Calculations on a S-on-Te substitution (S_Te) (site 2 of 7) in CdZn7SeTe7 in P1 (1 out of 14) with HSE06 yield a calculated max. energy gap near EF of 1.890 eV and a calculated energy gap between occupied and unoccupied states of 1.890 eV. Measurements on Ba2BiTaO6 (R-3) find a band gap of 3.2 eV (film, 40 nm, optical absorption). Calculations on Li substituting for Ta in Ba2BiTaO6 in R-3 (1 in 4) with HISS yield a calculated max. energy gap near EF of 1.519 eV, a calculated energy gap between occupied and unoccupied states of 0.000 eV, a net spin magnetization integrated over the cell of 2 μ_B and a largest single-site spin moment (m_max) of 0.240 μ_B. Calculations on Ni substituting for Cu (site 1 of 2) in BeCu2SnSe4 in I-4 (1 in 8) with HSE06 yield a calculated max. energy gap near EF of 1.058 eV, a calculated energy gap between occupied and unoccupied states of 1.058 eV, a net spin magnetization integrated over the cell of 1 μ_B and a largest single-site spin moment (m_max) of 0.911 μ_B. Experimentally, MnBr2 (CdI2 type, P-3m1) has an ordered moment of 5 μB (for Mn). Experimentally, MnBr2 (P-3m1) has a band gap of 4.4 eV (film, 1 layer, 1.7 K, scanning tunnelling spectroscopy). Calculations on MnBr2 in P6_3mc with r2SCAN50 yield a calculated max. energy gap near EF of 7.561 eV, a calculated energy gap between occupied and unoccupied states of 7.561 eV and a largest single-site spin moment (m_max) of 4.656 μ_B. Calculations on a S-on-O substitution (S_O) (next to 2 Al and 1 V) in AlVO4 in Pnc2 (1 out of 16) with r²SCAN yield a calculated max. energy gap near EF of 1.494 eV and a calculated energy gap between occupied and unoccupied states of 1.494 eV. In the lab, undoped HgO (montroydite, Pnma) shows a band gap of 1.9 eV. Calculations on a Cd-on-Hg substitution (Cd_Hg) in orthorhombic HgO (1 out of 16) with MS-PBEl yield a calculated max. energy gap near EF of 1.314 eV and a calculated energy gap between occupied and unoccupied states of 1.314 eV. Calculations on a neutral As vacancy (next to 4 Ga) in Ga4BAs5 in I-4 (40-atom cell) with r²SCAN yield a calculated max. energy gap near EF of 0.626 eV and a calculated energy gap between occupied and unoccupied states of 0.000 eV. With PBEsol, we obtain for the neutral B vacancy (V_B) in MgB2GeO6 in R-3 (40-atom simulation cell) a calculated max. energy gap near EF of 3.509 eV and a calculated energy gap between occupied and unoccupied states of 0.325 eV. Calculations on a neutral Sb-on-In antisite in In2Ga2Al3Sb7 in Imm2 (28-atom cell) with HSE06 yield a calculated max. energy gap near EF of 0.346 eV and a calculated energy gap between occupied and unoccupied states of 0.346 eV. Calculations on a Tl-on-Hg substitution (Tl_Hg) in HgGaAlS3Se in P1 (1 out of 5) with DSH yield a calculated max. energy gap near EF of 1.358 eV, a calculated energy gap between occupied and unoccupied states of 0.776 eV, a net spin magnetization integrated over the cell of 1 μ_B and a largest single-site spin moment (m_max) of 0.221 μ_B. With HSE06, we obtain for Cd4Hg3S5Se2 in Cm a calculated max. energy gap near EF of 0.740 eV and a calculated energy gap between occupied and unoccupied states of 0.740 eV. With PBEsol, we obtain for Mg3BN3 in P6_3/m a calculated max. energy gap near EF of 2.038 eV and a calculated energy gap between occupied and unoccupied states of 2.038 eV. With HSE06, we obtain for a neutral Ar interstitial (Ar_i) in SrPtPoO6 in P312 (27-atom simulation cell) a calculated max. energy gap near EF of 2.386 eV and a calculated energy gap between occupied and unoccupied states of 2.386 eV. Calculations on a Li-on-Hg substitution (Li_Hg) in Cd3HgS3Se in Cm (1 out of 4) with HSE06 yield a calculated max. energy gap near EF of 1.625 eV and a calculated energy gap between occupied and unoccupied states of 0.000 eV. With HSE06, we obtain for a neutral O interstitial (O_i) in SnB2TiO6 in R-3 (40-atom simulation cell) a calculated max. energy gap near EF of 2.947 eV and a calculated energy gap between occupied and unoccupied states of 2.947 eV. With HSE06, we obtain for a neutral Sr-on-Pb antisite defect (Sr_Pb) in SrPb2Te3 in P-3m1 (24-atom simulation cell) a calculated max. energy gap near EF of 1.943 eV and a calculated energy gap between occupied and unoccupied states of 1.943 eV. In experiments on undoped ZnAs2 (monoclinic, P21/c), the band gap is 1.05 eV (exciton optical spectroscopy). Calculations on Hg substituting for Zn in ZnAs2 in P43212 (1 in 16) with HSE06 yield a calculated max. energy gap near EF of 1.575 eV and a calculated energy gap between occupied and unoccupied states of 1.575 eV. Calculations on V substituting for Sn in BeAg2SnS4 in I-4 (1 in 4) with r²SCAN yield a calculated max. energy gap near EF of 0.479 eV and a calculated energy gap between occupied and unoccupied states of 0.275 eV. When SnS1.6Se0.4 (alloy, P-3m1) is measured, the band gap is 1.9 eV (300 K, piezoreflectance). With HSE06+D3(BJ), we obtain for Sn5S8Se2 in P-3m1 a calculated max. energy gap near EF of 1.586 eV and a calculated energy gap between occupied and unoccupied states of 1.586 eV. In experiments on undoped ZrSiO4 (body-centred tetragonal, I41/amd), the band gap is 6.5 eV (approximate). With HSE06, we obtain for a Cd-on-Zr substitution (Cd_Zr) in zircon (ZrSiO4) (1 out of 6) (remark: doubtful: the moment doesn't fit the electron count, so bands are partly filled on this k-mesh) a calculated max. energy gap near EF of 5.354 eV, a calculated energy gap between occupied and unoccupied states of 0.000 eV, a net spin magnetization integrated over the cell of 1.5 μ_B and a largest single-site spin moment (m_max) of 0.170 μ_B. When MgTiO3 (geikielite, R-3) is measured, the band gap is 3.7 eV. Calculations on lithium niobate-type MgTiO3 with PBEsol yield a calculated max. energy gap near EF of 3.466 eV and a calculated energy gap between occupied and unoccupied states of 3.466 eV. With HSE06, we obtain for a P-on-S substitution (P_S) (next to 4 Cd) in MgCd4S2Se3 in Cm (1 out of 6) a calculated max. energy gap near EF of 1.657 eV and a calculated energy gap between occupied and unoccupied states of 0.000 eV. Calculations on a neutral Li interstitial (Li_i) in CsGeO6I in P312 (27-atom simulation cell) with HSE06 yield a calculated max. energy gap near EF of 2.839 eV, a calculated energy gap between occupied and unoccupied states of 1.090 eV, a net spin magnetization integrated over the cell of 1 μ_B and a largest single-site spin moment (m_max) of 0.136 μ_B. Calculations on BaPt2P3 in P21/c with HSE06 yield a calculated max. energy gap near EF of 0.524 eV and a calculated energy gap between occupied and unoccupied states of 0.524 eV. Calculations on the neutral Te vacancy (V_Te) in K2Cd2STe2 in C2/m (28-atom simulation cell) with HSE06 yield a calculated max. energy gap near EF of 1.258 eV and a calculated energy gap between occupied and unoccupied states of 1.258 eV. Measurements on undoped CuAl0.5Ga0.5O2 (alloy, R-3m) find a band gap of 2.84 eV (optical absorption). With r²SCAN, we obtain for a Si-on-Ga substitution (Si_Ga) in Cu2GaAlO4 in P-3m1 (1 out of 4) a calculated max. energy gap near EF of 1.383 eV and a calculated energy gap between occupied and unoccupied states of 0.000 eV. With r²SCAN, we obtain for a Cd-on-Ag substitution (Cd_Ag) (site 2 of 2) in LaAg5F8 in I-4m2 (1 out of 10) a calculated max. energy gap near EF of 1.021 eV and a calculated energy gap between occupied and unoccupied states of 0.000 eV. With r²SCAN, we obtain for Sn3GeO8 in Cm a calculated max. energy gap near EF of 2.677 eV and a calculated energy gap between occupied and unoccupied states of 2.677 eV. Calculations on Al4ZrTiO10 in Amm2 with HSE06 yield a calculated max. energy gap near EF of 5.003 eV and a calculated energy gap between occupied and unoccupied states of 5.003 eV. Calculations on MgZn7O8 in I-42m with r2SCAN+D3(BJ) yield a calculated max. energy gap near EF of 1.466 eV and a calculated energy gap between occupied and unoccupied states of 1.466 eV. Calculations on Be2Zn4SeTe5 in Cm with HSE06 yield a calculated max. energy gap near EF of 2.279 eV and a calculated energy gap between occupied and unoccupied states of 2.279 eV. Calculations on a neutral Na-on-Li antisite in NaLi2Sb in Fm-3m (32-atom cell) with B1WC yield a calculated max. energy gap near EF of 1.437 eV and a calculated energy gap between occupied and unoccupied states of 1.437 eV.